Simulation summary

PBE+D3(BJ) predicts that MoSeTe in R3m, no. 160 has a bulk modulus B_0 of 55 GPa.
PBE+D3(BJ) predicts that a nanosheet of ordered In₀.₅Ga₀.₅Se in P3m1, no. 156 (2-layer) has a cleaving energy of 0.31 J/m^2.
PBEsol gives zirconium at the titanium position in TiNbSi₄ in F222, no. 22 (16.7% Zr substitution) an electronic density of states near the Fermi level (within about 0.4 eV) of 0.260 states/eV per atom.
LDA gives a neutral Hg-on-Zn antisite in HgZnS2 in P3m1 (36-atom cell) a computed energy of the lowest unoccupied state relative to the highest occupied state of 0.199 eV.
rVV10 predicts that V₂MoO₈ in Cm, no. 8 has a computed electronic band gap of 0.97 eV.
PBEsol predicts that the (001) surface of NiFe in C2/m (17.0 Å film) has a nearest-neighbor distance averaged over all atoms of 2.401 Å, an extent of the slab's atomic coordinates along the surface normal of 15.65 Å and a shortest nearest-neighbor distance of 2.369 Å.
HSE03 predicts that a nanosheet of InCrFe₂O₄Cl₄ (remark: not the ground state) has a total magnetic moment per atom of 1.08 μB/atom.
PBE0@PBE predicts that the (112̄0) face of BaAg₂S₂ in P3̄m1, no. 164 (d_slab = 6.5 Å) has a CBM depth below vacuum of 2.12 eV.
PBEsol gives ordered Zr₀.₅Ti₀.₅O₂ in P2₁/m, no. 11 a length of lattice vector a of 6.172 Å, a lattice parameter b of 3.621 Å, a cell parameter along the c axis of 6.687 Å, a mass per unit volume of 4.950 g/cm^3, a nearest-neighbor distance averaged over all atoms of 1.903 Å and a conventional unit cell angle β of 114.2 degrees. Experimentally, Zr0.5Ti0.5O2 (orthorhombic, Pbcn) has a density of 5.15 g/cm³ (theoretical density from unit cell).
PBE predicts that the (112̄0) face of TaVC in P3m1, no. 156 (d_slab = 6.0 Å) has an electronic density of states near the Fermi level (within about 0.2 eV) of 0.976 states/eV per atom.
LDA predicts that neutral oxygen at an interstitial site in Li₂CuSb in F4̄3m, no. 216 (32-atom host supercell) has a computed width of the largest electronic gap close to E_F of 0.217 eV and a computed energy of the lowest unoccupied state relative to the highest occupied state of 0.217 eV.
PBE gives the (112̄0) face of Li₂TaNbO₆ in R3̄, no. 148 (d_slab = 7.8 Å) a nearest-neighbor distance averaged over all atoms of 1.909 Å, an extent of the slab's atomic coordinates along the surface normal of 7.148 Å and a shortest nearest-neighbor distance of 1.778 Å.
MACE-MPA-0 (machine-learned potential) gives the neutral aluminum vacancy (site 1 of 3) in ZnAl₆ in R3̄m, no. 166 (28-atom supercell, Al-rich conditions) an E_f of 0.59 eV.
r2SCAN+rVV10 gives the (111) face of cuprite Cu₂O (d_slab = 12.5 Å) a CBM depth below vacuum of 4.31 eV. As measured, Cu2O (cuprite, Pn-3m) has an electron affinity of 3.3 eV (approximate).
PBEsol gives SnPb₅O₈ in P4₂2₁2, no. 94 an effective mass of electrons of 0.36 mₑ.
HSE06@PBE gives the (010) surface of In2AlPAs2 in Cm (4.1 Å film) a CBM depth below vacuum of 3.39 eV.
PBE gives nitrogen at the carbon position (site 4 of 6) in WSi₂C₃ in P3m1, no. 156 (sublattice concentration 1/24) an electronic density of states near the Fermi level (within about 0.4 eV) of 0.310 states/eV per atom.
r2SCAN predicts that the (100) face of Ti₂Mo₂CN₃ in Imm2, no. 44 (d_slab = 4.3 Å) has a work function of 3.80 eV.
PBE predicts that the (001) face of η-AuSn₄ in Ccce, no. 68 (d_slab = 13.3 Å) has a nearest-neighbor distance averaged over all atoms of 2.838 Å, an extent of the slab's atomic coordinates along the surface normal of 12.25 Å and a shortest nearest-neighbor distance of 2.754 Å.
PBEsol predicts that rock salt LuS has a formation energy of -2.02 eV atom⁻¹. When it is measured, the formation enthalpy is -416.6 kJ/mol (powder, 298 K, Knudsen effusion mass spectrometry with Gibbs-Duhem integration).
PBEsol predicts that a neutral Sn vacancy in SrSnS3 in Pnma (40-atom cell, from the pure elements) has an E_f of 3.52 eV.
PBE predicts that a sheet of WSSe in Cm (1 layer) has a VBM depth below vacuum of 5.29 eV.
PBE+D3 gives the (010) face of GeSi₂N₄ in P2₁/m, no. 11 (d_slab = 7.4 Å) a VBM depth below vacuum of 5.84 eV.
PBEsol+D3(BJ) gives InAlP2 in Cm a hole effective mass m_h* harmonically averaged over directions of 0.311 mₑ.